Calculated properties

compound, space group, system, theory, remark, calculated energy gap [eV], experiment
Ge1 Ni1 Pd1, "P3m1, #156", -, r2SCAN+rVV10, -, 0.00, -
Tl2SnSe3, P-1, -, LDA, -, 0.54, Tl2SnSe3 (Pnma): band gap = 1.3 eV
ordered AlTe0.5Se0.25S0.25, "P3m1, #156", -, B3PW91, -, 1.97, -
ordered Hg0.5Zn0.5S, "Cm, #8", -3% uniaxial strain along [010], PBEsol, -, 0.36, -
Sb1 Sc1 Se2 Te1, "R3m, #160", +2.25% uniaxial strain along [1-100], PBE+D2, -, 0.56, -
rock-salt CaTe, -, +2% uniaxial strain along [001], PBEsol, -, 1.39, unstrained CaTe (Fm-3m): optical gap = 4.1 eV
P1 Ti1, "Fm-3m, #225", started as rocksalt, LDA (VWN), -, 0.00, -
HfGeO4, Cmmm, -, GW (G0W0@PBE), -, 2.99, -
Au1 C2 K1 N2, "R-3, #148", -, LDA, -, 2.42, -
O1 Pb1, -, ultrathin sheet, HSE03, -, 3.22, -
2H-WSSe, -, -, PBE0@PBE, -, 1.89, "WSSe (P3m1): optical gap = 1.84 eV (film, 1 layer, photoluminescence band centre)"
Cd2 Mg1 O6 Zn3, "Cm, #8", "+3.6% biaxial strain in the (100) plane, other dimensions held", mBJ, -, 2.26, -
trigonal Te, -, -1% biaxial strain in the (0001) plane, PBE, doubtful: the gap is so narrow that the bands may be crossed or inverted, 0.11, unstrained Te (P3121): band gap = 0.34 eV (bulk)
Hf2 Se8 Sn1 Zr1, "P2/m, #10", -, vdW-DF-C09, -, 0.00, -
2H-AgGaO2, "P63/mmc, #194", -, HSE06@PBE, -, 1.93, "AgGaO2 (3-layer polytype, R-3m): band gap = 2.5 eV (powder, diffuse reflectance)"
TiSi5N8, I-4, at 9 GPa, HSE06, -, 4.37, -
Ag5 As1 Br2, "R-3m, #166", at 0.5 GPa, PBEsol, -, 0.00, -
Co2ZrSi2, I4/mmm, "-3% biaxial strain in the (110) plane, other dimensions held", r2SCAN, -, 0.00, -
C1 O8 Si2 Sn1, "C2, #5", -, PBE, -, 2.93, -
LiPSe2, Cm, -, LDA, -, 0.19, -
In1 N6 Sc5, "Cmmm, #65", -, mBJ, -, 1.26, -
hcp Ag, P63/mmc, -1% uniaxial strain along [0001], SCC-DFTB (tight binding), -, 0.00, "unstrained Ag (phase not stated): band gap = 0 eV (a metal, no gap)"
AlGa3As4, Cm, -, LDA, -, 0.65, "Ga0.75Al0.25As (alloy, F-43m): band gap = 1.81 eV (film, 300 K, direct, reflectivity)"
1T-HfSe2, P-3m1, -1.5% biaxial strain in the (0001) plane, HSE06, -, 0.69, "unstrained HfSe2 (P-3m1): band gap = 1.31 eV (20 K, transmittance and thermoreflectance)"
ordered InOBr0.5I0.5, "P4mm, #99", -, PBE+D3, -, 0.00, -
ordered W0.5Mo0.5Te2, "P-3m1, #164", +1.5% biaxial strain in the (0001) plane, HSE06@PBE, -, 1.05, -
Ba1 C2 Cl2 N2 Pb1 S2, "Pm, #6", -1.6% uniaxial strain along [010], LDA, -, 2.72, -
Hg1 Pb1 Se2, "P3m1, #156", -, HSE06@PBE, -, 0.92, -
NaTl, I41/amd, -, rSCAN, -, 0.00, -
zinc-blende GaN, F-43m, -, PBE0@PBE, -, 3.39, "band gap = 3.27 eV (zinc-blende, approximate value)"
PtNi3Ge2Si2, Pm, -, LDA (VWN), -, 0.00, -
B2 CoAl, -, "+1% biaxial strain in the (110) plane, other dimensions held", PBE, -, 0.00, "unstrained CoAl (Pm-3m): band gap = 0 eV (metallic, no gap)"